Simulation summary

formula; symmetry; case; expt.; method; remark; ionisation energy [eV]
(010) GeSiN2O surface; Cm, No. 8; thickness t = 7.5 Å; -; DFT (PBEsol); -; 6.49
(11-20) Ga5PAs4 surface; R3m, No. 160; thickness t = 4.0 Å; -; DFT (PBE); -; 5.29
(11-20) wurtzite BeSe surface; -; thickness t = 3.7 Å; -; DFT (PBE); -; 6.47
Mg4H2O5; P-3m1, No. 164; 2D form, 1-layer; -; PBE+D3(BJ); -; 3.64
InSbTe3; R3m, No. 160; 2D form, 1-layer; -; DFT-LDA; doubtful; 5.01
(110) rock-salt CaS surface; Fm-3m, No. 225; thickness t = 10.0 Å; -; DFT (PBE); -; 4.07
BiSbSTe2; R3m, No. 160; 2D form, 3 layers thick; -; PBE+D3(BJ); doubtful; 5.65
(100) theta-Al2O3 surface; -; thickness t = 22.7 Å; -; HSE06@PBE; -; 8.06
BiSb3Se6; -; neutral Bi on the Sb site (site 1 of 3) in a sheet, supercell size: 20 atoms; -; DFT (PBE); -; 5.47
(11-20) ZnGaInO4 surface; R3m, No. 160; thickness t = 6.7 Å; -; DFT-LDA; -; 6.69
Zn2SSe; Cm; (010) surface, 9.7 Å film; -; r2SCAN meta-GGA; -; 6.10
Al3BN4; -; 2D form; -; HSE06@PBE; -; 6.22
(001) AlPO4 surface; P21, No. 4; thickness t = 4.5 Å; -; DFT (PBEsol); -; 8.29
ZrSSe; P3m1, No. 156; 2D form, 1-layer; -; DFT-LDA; doubtful; 6.01
(110) SiSe2 surface; I-42d, No. 122; thickness t = 10.0 Å; -; PBE0@PBE; -; 7.24
MgSiAs2; -; (11-20) slab, slab thickness of about 10 Å, indexed in the ordered cell, As atoms nearest the surface replaced with Bi; -; DFT-LDA; -; 4.64
GaInSe2; R3m, No. 160; 2D form, 1-layer; -; PBE0@PBE; doubtful; 6.68
delta-GaSe; -; 2D form, 2 layers thick; GaSe (P-6m2): ionisation energy 5.4 eV (ultraviolet photoemission in ultrahigh vacuum); PBE+D4; -; 5.50
(001) Ag2CO3 surface; P21/m, No. 11; thickness t = 15.0 Å; -; DFT (PBE); -; 6.10
WMoTe4; -; sheet; -; DFT (PBE); -; 4.71
Cu2O; Pn-3m; (111) surface, 9.8 Å film; ionisation energy 5.78 eV ((111) face, 90 K, 6 eV laser photoemission); HSEsol; -; 5.79
B3P2N; Cmcm, No. 63; 2D form, 2 layers thick; -; HSE06 hybrid DFT; -; 4.75
W2MoS3Se3; Cm; sheet, 1 layer; -; PBE+D3(BJ); doubtful; 5.29
(010) YLu2N3 surface; Immm, No. 71; thickness t = 4.8 Å; -; r2SCAN meta-GGA; -; 2.95
(11-20) Zn4SSe2Te surface; P3m1, No. 156; thickness t = 6.1 Å; -; r2SCAN+rVV10; -; 5.98
(110) chalcopyrite CdGeAs2 surface; -; thickness t = 16.8 Å; -; DFT-LDA; -; 5.00
(100) AlGa2P2As surface; I-4m2, No. 119; thickness t = 3.9 Å; -; r2SCAN meta-GGA; -; 5.71
CaO; -; (001) slab, roughly 14 Å in thickness, outermost Ca sites occupied by Sr; -; RPBE; -; 2.76
(010) GaInN2 surface; Cm, No. 8; thickness t = 5.0 Å; -; HSE06@PBE; -; 6.16
(11-20) ZnHgTe2 surface; R3m, No. 160; thickness t = 6.7 Å; -; HSE06 hybrid DFT; -; 5.50
Ga2SeS; -; 2D form; -; DFT (PBEsol); doubtful; 6.00
(100) In3P2As surface; I-4m2, No. 119; thickness t = 8.4 Å; -; PBE+D4; -; 5.15